We ran r2SCAN on AlPO₄ (F4̄3m, No. 216) (on the lattice of AlVO4) and found that its calculated minimum direct energy gap is 4.989 eV.
When sodium tantalum nitride (NaTaN₂) (R3̄m, No. 166) is calculated with GW (G0W0 from PBE), the calculated minimum direct energy gap is 2.692 eV.
When BaSeBr (Immm) is calculated with HSE06, the calculated minimum direct energy gap is 2.818 eV.
We ran HSE06 on orthorhombic Ta₃N₅ and found that its calculated minimum direct energy gap is 2.485 eV.
We ran r2SCAN on calcium silver selenide (CaAg₂Se₂) (P3̄m1, No. 164) and found that its calculated minimum direct energy gap is 1.047 eV.
We ran PBEsol0 on Sn2Pb3Se2Te3 (R3m) (-0.8% uniaxial strain along [1-100]) and found that its calculated minimum direct energy gap is 0.938 eV.
As measured, TlPbI3 (Cmcm) has a band gap of 2.3 eV. We ran HSE06 on thallium lead iodide (TlPbI₃) (I4/mcm, No. 140) and found that its calculated minimum direct energy gap is 2.126 eV.
When beta-SeO₂ (+1.6% biaxial strain in the (001) plane, other dimensions held) is calculated with HSE06+D3(BJ), the calculated minimum direct energy gap is 5.425 eV, the E_strain is 2.314 meV per atom and the ⟨σ_∥⟩ (tension positive) is 1.582 GPa.
When B₂NP (I4̄2d, No. 122) (-3.6% biaxial strain in the (001) plane) is calculated with B3PW91, the calculated minimum direct energy gap is 4.230 eV.
When Cs₅H₃F₂ (C2/m, No. 12) (+2.4% biaxial strain in the (001) plane) is calculated with HSE06, the calculated minimum direct energy gap is 3.905 eV.
Experiment gives unstrained CdS (sphalerite, F-43m) a band gap of 2.42 eV (298 K). When zincblende CdS (+1% uniaxial strain along [110]) is calculated with HSE06, the calculated minimum direct energy gap is 1.865 eV.
When strontium magnesium oxide (SrMg₂O₃) (Immm, No. 71) is calculated with LDA, the calculated minimum direct energy gap is 3.290 eV.
When CaCsSbCl₆ (P312, No. 149) is calculated with v2-sregTM, the calculated minimum direct energy gap is 3.707 eV.
We ran HSE06 on BeCd₂SeTe₂ (Imm2, No. 44) and found that its calculated minimum direct energy gap is 1.732 eV.
When BeGePAs (I2₁2₁2₁, No. 24) is calculated with DD-r2SCANH, the calculated minimum direct energy gap is 1.800 eV.
When titanium tin selenide (TiSn₂Se₆) (C2/m, No. 12) (-1.2% uniaxial strain along [010]) is calculated with MN15-L, the calculated minimum direct energy gap is 0.796 eV.
When AuBa₂O₂Cl (R3̄m, No. 166) (-1% biaxial strain in the (11-20) plane) is calculated with r2SCAN, the calculated minimum direct energy gap is 2.583 eV.
Experimentally, unstrained SnO2 (P42/mnm) has a band gap of 3.6 eV (300 K, optical). When rutile SnO2 (P42/mnm) (+0.8% uniaxial strain along [110]) is calculated with HISS, the calculated minimum direct energy gap is 4.335 eV, the E_strain is 0.929 meV per atom and the uniaxial stress (tension positive) is 3.150 GPa.
We ran HSE06 on TiSiC₂ (Cm, No. 8) and found that its calculated minimum direct energy gap is 2.053 eV.
We ran DD-r2SCANH on AgCuPbGeS₃Se (P1, No. 1) and found that its calculated minimum direct energy gap is 2.247 eV.
In the lab, unstrained PbO (P4/nmm) shows a smallest direct gap of 2.84 eV (300 K, optical absorption). We ran DD-PBE0 on litharge (PbO) (+1.5% uniaxial strain along [001]) and found that its calculated minimum direct energy gap is 3.249 eV.
When In4SnO8 (C2/m) (-2.4% uniaxial strain along [001]) is calculated with DD-RSH-CAM, the calculated minimum direct energy gap is 4.132 eV.
We ran r2SCAN on Ba2CdH6 (Fm-3m) and found that its calculated minimum direct energy gap is 2.128 eV.
When K₅H₄Cl (Immm, No. 71) (on the lattice of Rb5H4Cl) is calculated with SOGGA, the calculated minimum direct energy gap is 3.375 eV.
We ran DSH on rubidium lanthanum silver iodide (Rb₂LaAgI₆) (P3̄m1, No. 164) and found that its calculated minimum direct energy gap is 4.732 eV.
When SiO2 (P42/mnm) is measured, the optical gap is 8.75 eV (single crystal, 290 K, optical absorption threshold). We ran PBEsol0 on SiO₂ (I4̄2d, No. 122) and found that its calculated minimum direct energy gap is 8.461 eV.
We ran HSE06 on ScLuB₂O₆ (R3̄, No. 148) (-1% uniaxial strain along [0001]) and found that its calculated minimum direct energy gap is 6.604 eV, its E_strain is 0.476 meV per atom and its uniaxial stress (tension positive) is -1.422 GPa.
We ran HSE06 on BAl₆P₆As (R3m, No. 160) and found that its calculated minimum direct energy gap is 1.380 eV.
When Li₄OBr₂ (I4/mmm, No. 139) is calculated with HSE06, the calculated minimum direct energy gap is 6.176 eV.
We ran CAM-B3LYP+SOC on SbGa₃Se₄Te₂ (Cm, No. 8) and found that its calculated minimum direct energy gap is 4.011 eV.
We ran r2SCAN50 on lithium yttrium rhodium phosphide (LiYRhP) (F4̄3m, No. 216) and found that its calculated minimum direct energy gap is 2.372 eV.
We ran HSE06 on ZnAlBO4 (I-4) (-0.8% biaxial strain in the (001) plane) and found that its calculated minimum direct energy gap is 6.418 eV.